Task: estimate the DFT (r2SCAN) result for trigonal In₂TeO₆ (P321, No. 150).
Answer: mean linear thermal expansion at 300 K in the full quasi-harmonic approximation by r2SCAN 5.0 10⁻⁶/K and share of the positive part of the expansion at 300 K that modes with a negative Grüneisen parameter cancel, by r2SCAN 0.00 %

Q: What does DFT (r2SCAN) give for B2 RuTi?
A: The mean linear thermal expansion at 300 K in the full quasi-harmonic approximation by r2SCAN is 6.5 10⁻⁶/K and the share of the positive part of the expansion at 300 K that modes with a negative Grüneisen parameter cancel, by r2SCAN is 0.00 %.

Q: What does DFT (r2SCAN) give for rhombohedral Zr₅C₃N₂ (R3̄m, No. 166)?
A: The mean linear thermal expansion at 300 K in the full quasi-harmonic approximation by r2SCAN is 6.4 10⁻⁶/K and the share of the positive part of the expansion at 300 K that modes with a negative Grüneisen parameter cancel, by r2SCAN is 0.00 %.

Task: estimate the DFT (r2SCAN) result for cubic Nb₃Sb (Pm3̄n, No. 223).
Answer: mean linear thermal expansion at 300 K in the full quasi-harmonic approximation by r2SCAN 7.3 10⁻⁶/K and share of the positive part of the expansion at 300 K that modes with a negative Grüneisen parameter cancel, by r2SCAN 0.00 %

Q: What does DFT (r2SCAN) give for tetragonal Zr₃Se (P4₂/n, No. 86)?
A: The mean linear thermal expansion at 300 K in the full quasi-harmonic approximation by r2SCAN is 9.7 10⁻⁶/K and the share of the positive part of the expansion at 300 K that modes with a negative Grüneisen parameter cancel, by r2SCAN is 0.00 %.

Q: What does DFT (r2SCAN) give for CrB-type NbB?
A: The mean linear thermal expansion at 300 K in the full quasi-harmonic approximation by r2SCAN is 5.1 10⁻⁶/K and the share of the positive part of the expansion at 300 K that modes with a negative Grüneisen parameter cancel, by r2SCAN is 0.00 %.
In experiments on it, the linear thermal expansion coefficient is 12.9 10⁻⁶/K (δ, CrB type).

Q: What does DFT (r2SCAN) give for wolframite-type TaScO₄ (P2/c, No. 13)?
A: The mean linear thermal expansion at 300 K in the full quasi-harmonic approximation by r2SCAN is 4.0 10⁻⁶/K and the share of the positive part of the expansion at 300 K that modes with a negative Grüneisen parameter cancel, by r2SCAN is 6 %.

Task: estimate the DFT (r2SCAN) result for orthorhombic Ta₂Ge (Pnma, No. 62).
Answer: mean linear thermal expansion at 300 K in the full quasi-harmonic approximation by r2SCAN 6.8 10⁻⁶/K and share of the positive part of the expansion at 300 K that modes with a negative Grüneisen parameter cancel, by r2SCAN 0.00 %

Task: estimate the DFT (r2SCAN) result for rhombohedral ULa₆O₁₂ (R3̄, No. 148).
Answer: mean linear thermal expansion at 300 K in the full quasi-harmonic approximation by r2SCAN 9.3 10⁻⁶/K and share of the positive part of the expansion at 300 K that modes with a negative Grüneisen parameter cancel, by r2SCAN 0.00 %

Task: estimate the DFT (r2SCAN) result for Cr2AlC MAX phase (P63/mmc).
Answer: mean linear thermal expansion at 300 K in the full quasi-harmonic approximation by r2SCAN 9.7 10⁻⁶/K and share of the positive part of the expansion at 300 K that modes with a negative Grüneisen parameter cancel, by r2SCAN 0.00 %
Measurements on Cr2AlC (P63/mmc) find a linear thermal expansion coefficient of 13 10⁻⁶/K (211 MAX phase, polycrystal, dilatometry).

Task: estimate the DFT (r2SCAN) result for hexagonal GaMgY (P6̄2m, No. 189).
Answer: mean linear thermal expansion at 300 K in the full quasi-harmonic approximation by r2SCAN 13.9 10⁻⁶/K and share of the positive part of the expansion at 300 K that modes with a negative Grüneisen parameter cancel, by r2SCAN 0.00 %

Q: What does DFT (r2SCAN) give for monoclinic RuTa₅ (C2/m, No. 12)?
A: The mean linear thermal expansion at 300 K in the full quasi-harmonic approximation by r2SCAN is 6.1 10⁻⁶/K and the share of the positive part of the expansion at 300 K that modes with a negative Grüneisen parameter cancel, by r2SCAN is 0.00 %.

Q: What does DFT (r2SCAN) give for Ni2TiO4 (Fd-3m)?
A: The mean linear thermal expansion at 300 K in the full quasi-harmonic approximation by r2SCAN is 6.5 10⁻⁶/K and the share of the positive part of the expansion at 300 K that modes with a negative Grüneisen parameter cancel, by r2SCAN is 1 %.

Q: What does DFT (r2SCAN) give for tetragonal W₄Ta₅ (I4/mmm, No. 139)?
A: The mean linear thermal expansion at 300 K in the full quasi-harmonic approximation by r2SCAN is 5.4 10⁻⁶/K and the share of the positive part of the expansion at 300 K that modes with a negative Grüneisen parameter cancel, by r2SCAN is 0.00 %.

Task: estimate the DFT (r2SCAN) result for monoclinic Hf₄CO (P2₁/c, No. 14).
Answer: mean linear thermal expansion at 300 K in the full quasi-harmonic approximation by r2SCAN 6.9 10⁻⁶/K and share of the positive part of the expansion at 300 K that modes with a negative Grüneisen parameter cancel, by r2SCAN 0.00 %

Task: estimate the DFT (r2SCAN) result for orthorhombic Y₂BaO₄ (Pnma, No. 62).
Answer: mean linear thermal expansion at 300 K in the full quasi-harmonic approximation by r2SCAN 10.0 10⁻⁶/K and share of the positive part of the expansion at 300 K that modes with a negative Grüneisen parameter cancel, by r2SCAN 0.00 %
Measurements on Y2BaO4 (Pnma) find a linear thermal expansion coefficient of 10.8 10⁻⁶/K (polycrystal, 88% dense, 300 to 1000 K, dilatometry).

Task: estimate the r2SCAN+rVV10 result for CaNi3Ga2 (P6/mmm).
Answer: mean linear thermal expansion at 300 K in the full quasi-harmonic approximation by r2SCAN 12.7 10⁻⁶/K and share of the positive part of the expansion at 300 K that modes with a negative Grüneisen parameter cancel, by r2SCAN 0.00 %